Simulation summary

In2Ti2O7 [C2/m]; WC; computed Eg: 3.2 eV
Ni3AuInBi(11-20) slab [P3m1, trigonal], 4.4 Å thick; hybrid DFT (HSE06); computed Eg: 0.0 eV
Fe2Pt2PdNi(010) slab [Cm, monoclinic], 3.8 Å thick; hybrid DFT (HSE06); computed Eg: 0.0 eV
Li6UO6 [R-3m], (10-11) surface, 5.2 Å film; hybrid DFT (HSE06); computed Eg: 4.1 eV
Ta2WMoP4 [P-6m2], (11-20) surface, 8.1 Å film; hybrid DFT (HSE06); computed Eg: 0.0 eV
RuRhNi2 [I-4m2], (100) surface, 7.2 Å film; HSE12s; computed Eg: 0.0 eV
germanium phosphide [R-3m, rhombohedral], 2D slab, 4L; HISS; computed Eg: 0.9 eV; vs experiment: bulk GeP (C2/m): band gap 0.9 eV
Y2N [R-3m], (11-20) surface, 8.7 Å film; MS0; computed Eg: 0.0 eV
FePt4Ni4 [I4/mmm], (110) surface, 11.1 Å film; WC; computed Eg: 0.0 eV
Sc2AlN3 [C2/m, monoclinic]; evGW0@r2SCAN; computed Eg: 1.6 eV
TiAuZnAl [P2/m, monoclinic]; hybrid DFT (HSE06); computed Eg: 0.0 eV
Cu2In2TeSeS2 [P1, triclinic]; hybrid DFT (HSE06); computed Eg: 0.5 eV
PdNiZnIn(110) slab [F-43m, cubic], 6.5 Å thick; hybrid DFT (HSE06); computed Eg: 0.0 eV
Zr7NbNi [Fmm2, orthorhombic]; hybrid DFT (HSE06); computed Eg: 0.0 eV
CdHg2S2Se(010) slab [Cmc21, orthorhombic], 10.9 Å thick; DFT (PBEsol); computed Eg: 0.7 eV
MgNi2In, (10-10) surface slab, ~11 Å thick, indexed on the ordered crystal's axes, outermost In replaced by Tl; DFT (r2SCAN); computed Eg: 0.0 eV
PtAg [P-3m1, trigonal]; N12; computed Eg: 0.0 eV
Ca2CdBi2(100) slab [Cmc21, orthorhombic], 9.5 Å thick; PBEsol+D3(BJ); computed Eg: 0.3 eV
AgCuAl2Te4 [I-42m]; SOGGA; computed Eg: 0.6 eV
Na2ScSbSe4 [P2/m, monoclinic]; DD-r2SCANH; computed Eg: 2.0 eV
Y4CoNi2Ga [Pmm2, orthorhombic]; hybrid DFT (HSE06); computed Eg: 0.0 eV
Sr4CaZn(110) slab [P4/mmm, tetragonal], 11.1 Å thick; hybrid DFT (HSE06); computed Eg: 0.0 eV
Hf4Pt4AlInSb2 [I-4, tetragonal]; hybrid DFT (HSE06); computed Eg: 1.3 eV
SnGeSeTe [R3m]; HSEsol; computed Eg: 0.6 eV
ScHfP2(110) slab [I41/amd, tetragonal], 3.7 Å thick; DFT (PBEsol); computed Eg: 0.0 eV
GaAlAs2(100) slab [Imm2, orthorhombic], 7.4 Å thick; DFT (r2SCAN); computed Eg: 0.0 eV
Fe6Pt2PdNi [P4mm, tetragonal]; DFT (r2SCAN); computed Eg: 0.0 eV
Y3Au2Zn, (110) film, about 13 Å thick, with Ag for the outermost Au; HISS; computed Eg: 0.0 eV
CoNiZn2 [Fm-3m]; BEEF-vdW; computed Eg: 0.0 eV
hafnium germanate [I41/amd, tetragonal]; hybrid DFT (HSE06); computed Eg: 6.3 eV
Pd3Ni2(110) slab [C2/c, monoclinic], 8.2 Å thick; DFT (PBEsol); computed Eg: 0.0 eV
CuBSe2 [Pna21, orthorhombic]; HLE16; computed Eg: 2.5 eV